Computed values

According to DFT-PBEsol, the (110) body-centered cubic molybdenum surface (6.7 Å film) has a work function of 4.8 eV. As measured, it has a work function of 4.95 eV ((110) face).
At the PBE+D3(BJ) level, Bi4Sb4SeS5Te6 in Pm, monoclinic shows a mean distance from S to its 3 nearest neighbours of 2.865 Å and a mean distance from Se to its 3 nearest neighbours of 2.993 Å.
According to PET-OMat-S+D3(BJ) (machine-learned potential), a neutral S vacancy (site 6 of 6) in ScTaS6 in Pm (32-atom cell, from the pure elements) has a defect formation energy of 3.0 eV.
According to GFN1-xTB (tight binding), In2GaAl3P6 in Cm, monoclinic has a volume of 23 Å³/atom.
According to DFT-PBE, NbMoTaVS8 in Pmmm, orthorhombic has a density of states within about 0.4 eV of the Fermi level of 0.644 states/eV per atom, a spin polarisation near the Fermi level of 12.96 % and a largest spin moment on one atom of 0.909 μB.
According to DFT (r2SCAN), Al2Ga2As3Sb in Pmm2 has a density of 4.607 g/cm³, a mean distance to the nearest neighbour of 2.482 Å, a lattice constant a of 4.102 Å, a lattice constant b of 8.213 Å, a lattice constant c of 5.776 Å and a mean distance from Al to its 4 nearest neighbours of 2.509 Å.
At the DFT-PBE level, a film, in (11-20) orientation, of In2GaAs3 (about 11 Å thick ({110} on the underlying cubic axes)) shows an electron affinity of 4.2 eV.
At the PET-OMat-S (machine-learned potential) level, TiCoSi in P-62m, hexagonal shows a volume of 13 Å³/atom.
At the DFT-PBEsol level, a neutral Ag vacancy (site 4 of 4) in AgAl in Pm (32-atom cell, Ag-rich) shows a defect formation energy of 0.6 eV.
According to DFT (r2SCAN), the (110) aluminium antimonide surface in F-43m, cubic (8.7 Å film) has a surface energy of 0.6 J/m2.
At the DFT (LDA) level, neutral Co(Cu) in CoNiCu in P3m1, trigonal (27-atom cell) shows a density of states within about 0.4 eV of the Fermi level of 1.142 states/eV per atom, a spin polarisation near the Fermi level of -56.36 %, a net spin moment of the cell of 19.85 μB and a largest spin moment on one atom of 1.494 μB.
At the LAK level, Al(Zn) in ordered Mg0.75Zn0.25O in Pm-3m, cubic (1 in 4) (remark: doubtful) shows a net spin moment of the cell of 0.344 μB and a largest spin moment on one atom of 0.039 μB.
According to PET-OMAD-S (machine-learned potential), the (11-20) surface of CuPt-ordered AlGaAs2 in R3m (6.0 Å film) has a surface energy of 0.7 J/m2.
At the DFT (r2SCAN) level, CaCd2C3N6 in C2/m shows a hole mass (harmonic mean over directions) of 1.351 m_e.
According to DFT-PBE, the (100) ditantalum pentoxide surface in Cmmm, orthorhombic (9.7 Å film) has an electron affinity of 3.8 eV. In experiments on Ta2O5 (phase not stated), the electron affinity is 3.2 eV.
According to rev-vdW-DF2, an isolated sheet of Mo4S5SeTe2 in Cm, monoclinic (1 layer) has an energy of formation of -0.7 eV/atom.
At the revPBE level, a film, in (001) orientation, of nickel monoboride (about 9 Å thick, with Al for the outermost B) shows a computed band gap of 0.0 eV.
At the PBE0@PBE level, InGaPAs in R3m, rhombohedral shows a computed widest gap near the Fermi level of 1.349 eV and a computed gap between filled and empty levels of 1.349 eV.
According to DFT-PBE, the (111) WCo3 surface in Pm-3m, cubic (6.2 Å film) has a density of states within about 0.2 eV of the Fermi level of 1.182 states/eV per atom, a spin polarisation near the Fermi level of -48.18 % and a largest spin moment on one atom of 0.775 μB.
At the DFT-PBE level, neutral V(Hf) in orthorhombic perovskite strontium hafnium oxide in Pnma, orthorhombic (40-atom cell) shows a net spin moment of the cell of 4 μB and a largest spin moment on one atom of 0.652 μB.
According to HSE06@PBE, sodium lutetium sulfide in R-3m, rhombohedral has a computed widest gap near the Fermi level of 3.288 eV and a computed gap between filled and empty levels of 3.288 eV.
According to DFT-PBE, the (110) Fe2CoNi surface in P4/mmm, tetragonal (6.2 Å film) has a density of states within about 0.2 eV of the Fermi level of 0.924 states/eV per atom, a spin polarisation near the Fermi level of -55.04 % and a largest spin moment on one atom of 2.928 μB.
At the DFT-PBEsol level, the (110) BeCo2Si surface in Fm-3m, cubic (3.8 Å film) shows a work function of 5.0 eV.
According to MACE-MPA-0 (machine-learned potential), Na2ZnS2 in Ibam, orthorhombic has an energy of formation of -1.0 eV/atom.